DFT results

Experiment gives Cs2PoI6 (Fm-3m) a volume of 45.52 Å³/atom (diffraction). Cs2PoI6 (No. 87) was studied in PET-MAD-S 1.6 (machine-learned potential), where its volume equals 47.4 Å³ per atom.

In the lab, Mn4N (Pm-3m) shows a volume of 11.57 Å³/atom (diffraction). Within HSE, antiperovskite Mn4N (No. 221) is found to have a volume of 13.6 Å³ per atom.

Within HSE, SnCd5S4Te2 (No. 156) is found to have a volume of 30.0 Å³ per atom.

Within r²SCAN+rVV10, Zn2ZrGe (No. 139) is found to have a volume of 17.1 Å³ per atom.

Within optB86b-vdW, Mo3TiZr2N6 (No. 149) is found to have a volume of 10.6 Å³ per atom.

Within r²SCAN, Zn3BeS4 (No. 160) is found to have a volume of 18.3 Å³ per atom.

Experimentally, SiC (P63mc) has a volume of 10.34 Å³/atom (diffraction). Within r²SCAN, 2H-SiC (starting prototype: wurtzite) is found to have a volume of 10.3 Å³ per atom.

Within r²SCAN+SOC, Rh2Re (No. 63) (at 5 GPa) is found to have a volume of 13.7 Å³ per atom.

GaZn2Rh6Hf3 (No. 71) (at 10 GPa) was studied in TM, where its volume equals 14.4 Å³ per atom.

Pd2Ca3 (No. 71) was studied in GGA-PBEsol, where its volume equals 24.6 Å³ per atom.

When unstrained ScS (Fm-3m) is measured, the volume is 17.23 Å³/atom (diffraction). Within HSE, rock-salt ScS (Fm-3m) (-0.75% uniaxial strain along [001]) is found to have a volume of 17.3 Å³ per atom.

Within HSE, PtAu5 (Cmmm) (-1.2% biaxial strain in the (100) plane) is found to have a volume of 17.1 Å³ per atom.

Within PBEsol+D3(BJ), Cs2SrMg2S4 (C2/m) (+0.8% biaxial strain in the (001) plane) is found to have a volume of 27.7 Å³ per atom.

Measurements on Ti2MgO5 (Cmcm) find a volume of 11.37 Å³/atom (diffraction). Within HSE, karrooite (Ti2MgO5) is found to have a volume of 11.3 Å³ per atom.

Within PET-MAD-S 1.6 (machine-learned potential), Al2GaP3 (No. 156) (at 1 GPa) is found to have a volume of 20.2 Å³ per atom.

Experiment gives Mo2ZrO8 (C2/c) a volume of 13.00 Å³/atom (diffraction). beta-Mo2ZrO8 was studied in GGA-PBEsol, where its volume equals 12.9 Å³ per atom.

Within LDA, NiPt2Mo (No. 123) is found to have a volume of 13.6 Å³ per atom.

WVO5 (No. 85) was studied in HSE06+D3(BJ), where its volume equals 13.2 Å³ per atom.

Ag2Sc3Cd (No. 123) was studied in OFR2, where its volume equals 20.1 Å³ per atom.

Fe2Al3 (I4/mmm) was studied in N12, where its volume equals 11.9 Å³ per atom.

Within MACE-MPA-0 (machine-learned potential), InSn3O (No. 221) is found to have a volume of 23.2 Å³ per atom.

PbSi2CGe2 (No. 156) ((11-20) in-plane biaxial strain of +1%) was studied in r²SCAN, where its volume equals 20.7 Å³ per atom.

Within GGA-PBEsol, Al2SiS (I-42d) is found to have a volume of 21.5 Å³ per atom.

K2CaHfS4 (P2/m) was studied in vdW-DF2, where its volume equals 26.0 Å³ per atom.

Within PET-OMAD-S (machine-learned potential), Zn2Cd2Be3S7 (No. 160) is found to have a volume of 18.4 Å³ per atom.

Within GGA-PBEsol, CdZn3Mg2Se6 (No. 1) is found to have a volume of 24.5 Å³ per atom.

Within r²SCAN, ZnNb (No. 11) is found to have a volume of 16.0 Å³ per atom.

Within vdW-DF-cx, Al3Cu2Ti (No. 123) is found to have a volume of 14.0 Å³ per atom.

BiZr2NaTe2 (No. 166) (at 1.5 GPa) was studied in HSE, where its volume equals 27.0 Å³ per atom.

Measurements on Pt (Fm-3m) find a volume of 15.09 Å³/atom (diffraction). Within r²SCAN, hcp Pt (P63/mmc) is found to have a volume of 15.5 Å³ per atom.

SnSi7 (No. 38) (under uniaxial strain of +1.5% in the [001] direction) was studied in GGA-PBEsol, where its volume equals 21.8 Å³ per atom.

Experiment gives unstrained ZnCu2SiS4 (Pmn21) a volume of 18.26 Å³/atom (296 K, diffraction). Within r²SCAN, ZnCu2SiS4 (No. 7) (under uniaxial strain of -1% in the [100] direction) is found to have a volume of 17.8 Å³ per atom.